First-principles data

Calculations on cubic Ir₇Ga [Fm3̄m] with hybrid DFT (HSE06) yield a mean atomic volume of 14.0 Å³ per atom.

With HSE03, we obtain for cubic Nb₆RuAu [Pm3̄] a mean atomic volume of 17.1 Å³ per atom.

Calculations on beta-cristobalite silica [I4̄2d] (+3% uniaxial strain along [100]) with mBEEF yield a mean atomic volume of 15.8 Å³ per atom. In the lab, unstrained SiO2 (P3221) shows a volume of 12.56 Å³/atom (diffraction).

With EAM (force field), we obtain for Pt5Au [P-62m] a mean atomic volume of 15.5 Å³ per atom.